Pb2SbCl (space group P3m1) | PBE | electron effective mass m*: 0.35 m_0
B12C2Ga (space group R-3m), +1.2% uniaxial strain along [0001] | PBE+D3 (remark: doubtful: the average over energy may be far from the value at the Fermi level itself, and can even change the other way) | near-Fermi-level density of states (DOS, window half-width ≈ 0.4 eV): 0.127 states/eV per atom
NbSi3TaTi (space group I4mm) | SevenNet-l3i5 (machine-learned potential) | wavenumber of the lowest-lying optical phonon at the Brillouin zone centre (negative if imaginary): 46.30 cm^-1
MgNaP (space group P63mc), +2.25% biaxial strain in the (0001) plane | LDA | strain component in the direction normal to (0001): -0.806 %
rock-salt CdS (space group Fm-3m) | B3LYP | calculated band gap: 1.49 eV [measured: CdS (wurtzite, zincblende): band gap 2.42 eV (300 K, direct)]
Cu3O4Zn (space group Pmm2) | r2SCAN (remark: doubtful: it includes the strain energy of another functional's geometry) | formation energy per atom: -0.84 eV/atom
Hg4SSeTe2 (space group Cm) | PET-MAD-S 1.6 (machine-learned potential) | wavenumber of the lowest-lying optical phonon at the Brillouin zone centre (negative if imaginary): 14.44 cm^-1
wurtzite InN (space group P63mc), +1.5% biaxial strain in the (10-10) plane | PET-OMat-S (machine-learned potential) | V/N: 16.4 A^3/atom [measured: unstrained InN (P63mc): volume 15.39 Å³/atom (diffraction)]
TaNb2P3 (space group Fdd2), -0.75% biaxial strain in the (001) plane | PBEsol | V/N: 15.4 A^3/atom
Ni3SbSn3 (space group Cm) | PET-OMat-S (machine-learned potential) (remark: without LO-TO splitting) | highest phonon wavenumber at q = 0 (without LO–TO splitting): 240 cm^-1
Hg4Zn4S3Te5 (space group P3m1) | PBEsol | formation energy per atom: -0.28 eV/atom
GaIn2Sb3 (space group Imm2) | PBEsol (remark: without LO-TO splitting) | highest phonon wavenumber at q = 0 (without LO–TO splitting): 204 cm^-1
Au2Br2ClNa (space group P3m1) | PBE | V/N: 24.5 A^3/atom
AlB3P4 (space group P-43m) | B3PW91 | calculated band gap: 2.26 eV
AuCuSn2 (space group Pnnm), +3% biaxial strain in the (100) plane | PBE+D3(BJ) | V/N: 22.0 A^3/atom
AuPdSn8 (space group C222) | PET-OMAD-S (machine-learned potential) | V/N: 24.1 A^3/atom
Mg5S4Se (space group R3m) | PET-MAD-S 1.6 (machine-learned potential) | formation energy per atom: -1.63 eV/atom
MgTe (space group P6422) | GW (G0W0 from LDA) | calculated band gap: 2.68 eV [measured: MgTe (F-43m): band gap 3.67 eV (2 K)]
CaCd2O4Zn (space group Pm) | PBE+D4 | harmonic mean of the directional hole effective masses: 0.516 m_0
AsGaInP (space group I212121) | SevenNet-0 (machine-learned potential) | GH: 25.19 GPa | E_VRH: 66.14 GPa | Hill-averaged Poisson ratio: 0.313 | theoretical Vickers hardness (Hv, empirical model): 3.803 GPa | polycrystalline P-wave velocity: 4.360 km s⁻¹ | isotropic aggregate VS: 2.275 km s⁻¹
CaZrCSe (space group P3m1) | vdW-DF | V/N: 27.3 A^3/atom
Ba3O8P2 (space group R-3m) | LDA | V/N: 13.8 A^3/atom [measured: volume 14.54 Å³/atom (diffraction)]
Ge2Pt3RuSi2 (space group Pm) | MACE-MPA-0 (machine-learned potential) (remark: without LO-TO splitting) | highest phonon wavenumber at q = 0 (without LO–TO splitting): 354 cm^-1
Fe3Mn (space group P2/m) | MEAM (force field) | wavenumber of the lowest-lying optical phonon at the Brillouin zone centre (negative if imaginary): 112.6 cm^-1